DFT results

La5NiGa4 (P-1) | r²SCAN | formation energy: -0.58 eV per atom
monoclinic BeW$_3$N$_6$ (Pm) | r²SCAN | volume: 9.3 Å³ per atom
monoclinic K$_4$S$_5$ (Cm) | HSEsol | magnetic moment: 0.00 μB per atom
tetragonal PoOS (P4/nmm) | r²SCAN | theoretical band gap: 1.15 eV
orthorhombic Cd$_3$AsI$_3$ (Pmm2) | the RPA on the volume (on PBEsol's orbitals) | volume by the RPA: 36.14 Å³ per atom
tetragonal Na$_2$InGaTe$_4$ (I$\bar{4}$) | r²SCAN | volume: 36.1 Å³ per atom
tetragonal K$_3$TiS$_4$ (P$\bar{4}$2$_1$c) | HSE06 | theoretical band gap: 0.00 eV
orthorhombic ErCoSn (Pnma) | PBE | formation energy: -0.48 eV per atom
3R-MoSeS (R3m) | r²SCAN+D4 | magnetic moment: 0.00 μB per atom
orthorhombic BaDy$_2$NiO$_5$ (Immm) | PBEsol+DMFT at 600 K (remark: 4f levels left out) | magnetic ions' share of the states at the poorer edge of that gap: 0.0 %
orthorhombic Lu$_2$O$_3$ (Fddd) | PBE | formation energy: -3.34 eV per atom; vs expt.: Lu2O3 (Ia-3): formation enthalpy = -1878.2 kJ/mol (298.15 K)
monoclinic Li$_2$CO$_3$ (C2) | r²SCAN+rVV10 | volume: 9.7 Å³ per atom; vs expt.: Li2CO3 (C2/c): volume = 9.74 Å³/atom (diffraction)
cubic KAgF$_3$ (Fd$\bar{3}$m) | r²SCAN | volume: 17.6 Å³ per atom; vs expt.: KAgF3 (Cmmm): volume = 16.10 Å³/atom (diffraction)
monoclinic Na$_4$Ni$_5$O$_{10}$ (C2/m) | r²SCAN+U (remark: the magnetic order is undecided) | largest atomic moment: 1.65 μB | magnetisation: 0.00 T | lead of parallel spins over the best other order: -1 meV per magnetic atom
monoclinic Rb$_2$Ag$_2$SnTe$_4$ (P2/c) | r²SCAN+rVV10 | formation energy: -0.60 eV per atom
cubic Mg$_2$Si (Fm$\bar{3}$m) | r²SCAN+rVV10 | magnetic moment: 0.00 μB per atom
monoclinic CaLa$_2$MnO$_6$ (P2$_1$/c) | PBE | density: 5.84 g/cm³ | energy above competing phases: -2 meV/atom | cohesive energy: 6.17 eV/atom
rhombohedral NiCrS$_2$ (R3m) | r²SCAN+rVV10 | magnetic moment: 0.53 μB per atom
rhombohedral Ba$_3$Ni$_2$Tc$_2$O$_{12}$ (R3m) | r²SCAN+U | magnetic moment: 0.00 μB per atom
monoclinic BiCl$_3$ (P2$_1$/m) | r²SCAN+D4 | theoretical band gap: 3.36 eV
cubic Hf$_2$MnRh (Fm$\bar{3}$m) | PBE | formation energy: -0.51 eV per atom
orthorhombic K$_2$CaBeP$_2$ (Ibam) | r²SCAN | density: 2.09 g/cm³ | energy above competing phases: 134 meV/atom | cohesive energy: 3.04 eV/atom
tetragonal HgSnBr$_2$F$_4$ (I$\bar{4}$m2) | r²SCAN+rVV10 | volume: 20.7 Å³ per atom
hexagonal Bi$_2$Cd$_3$I$_{12}$ (P622) | r²SCAN+rVV10 | density: 3.53 g/cm³ | energy above competing phases: 99 meV/atom | cohesive energy: 2.08 eV/atom
orthorhombic K$_2$AgTaS$_4$ (Fddd) | HSEsol | magnetic moment: 0.00 μB per atom
Ba4In2Ti2O11 (Amm2) | HSE06 | volume: 15.2 Å³ per atom
orthorhombic Cs$_3$Tl$_2$InBi$_2$ (Cmcm) | PBE | formation energy: -0.28 eV per atom
rhombohedral Li$_3$CoNiGa$_3$ (R3m) | r²SCAN | magnetic moment: 0.00 μB per atom
monoclinic CsTaBr$_2$Cl$_4$ (C2/c) | r²SCAN+rVV10 | volume: 29.9 Å³ per atom
rhombohedral KBaBr$_3$ (R$\bar{3}$) | GW (G0W0@r²SCAN) | theoretical band gap: 7.34 eV
tetragonal SrTa$_2$O$_6$ (P4/mmm) | PBE | formation energy: -3.00 eV per atom
inverse perovskite Ba$_3$GeO (Pnma) | PBE | volume: 31.5 Å³ per atom